Simulation summary

Experiment gives unstrained NbSi2 (P6222) a band gap of 0 eV (a metal, no gap). With revPBE, we obtain for C40 NbSi2 (+3% uniaxial strain along [1-100], other dimensions held) a calculated bandgap of 0.00 eV.
Experiment gives unstrained O4TaY (P2/c) a volume of 12.22 Å³/atom (diffraction). Calculations on M'-type O4TaY (-0.5% biaxial strain in the (100) plane) with AM05 yield a V/N of 12.1 A^3/atom.
Calculations on AlB7As8 (Imm2) with PBE+D3(BJ) yield a hole conductivity effective mass (directional harmonic mean) of 0.699 m₀.
Calculations on a 2D sheet of Se4SnTi with DFT (PBEsol) yield a work function Φ of 5.75 eV.
Calculations on AlCuSn (I4mm, no. 107) with AM05 yield a ΔHf of 0.07 eV atom⁻¹.
Calculations on Zr2Ti3N5 (R-3m) (-1% biaxial strain in the (0001) plane) with AM05 yield a V/N of 10.2 A^3/atom.
With MACE-MPA-0 (machine-learned potential), we obtain for Bi2O2Te (I4/mmm, no. 139) a shear modulus (VRH average) of 32.59 GPa, a VRH Young's modulus of 86.92 GPa, a C11 of 142.8 GPa, a C12 of 79.32 GPa, a C13 of 60.24 GPa and a C33 of 110.6 GPa.
With DFT (PBEsol), we obtain for PtVSi (P63/mmc) (+0.75% biaxial strain in the (0001) plane) a net magnetic moment μ of 0.14 μB/atom.
With Tersoff (force field), we obtain for GeSi (P21/m, no. 11) (+2.4% biaxial strain in the (001) plane) a lowest q = 0 optical phonon frequency ν_opt (minus sign if imaginary) of 123.7 1/cm.
With DFT (PBEsol), we obtain for TiHf2NbS8 (Cmm2) a DOS within ~0.4 eV of EF of 0.398 states/eV per atom.
With r2SCAN meta-GGA, we obtain for RbW2O6 (Fm-3m) (+3% biaxial strain in the (001) plane) a DOS within ~0.2 eV of EF of 0.157 states/eV per atom.
Calculations on GdLaN6W2 (Amm2, no. 38) with PBE+U yield a net magnetic moment μ of 0.70 μB/atom.
Calculations on CuAuSn8 (C222) with SevenNet-0 (machine-learned potential) yield a lowest q = 0 optical phonon frequency ν_opt (minus sign if imaginary) of 20.08 1/cm.
With LAK, we obtain for TiMo4Cr3N8 (P3m1) (at 2 GPa) a DOS within ~0.4 eV of EF of 0.525 states/eV per atom.
Calculations on ClIInNa (P4/mmm, no. 123) with LAK yield a hole conductivity effective mass (directional harmonic mean) of 0.162 m₀.
Calculations on Mn3Co4Ni (Amm2) with MEAM (force field) yield a bulk elastic modulus of 179 GPa.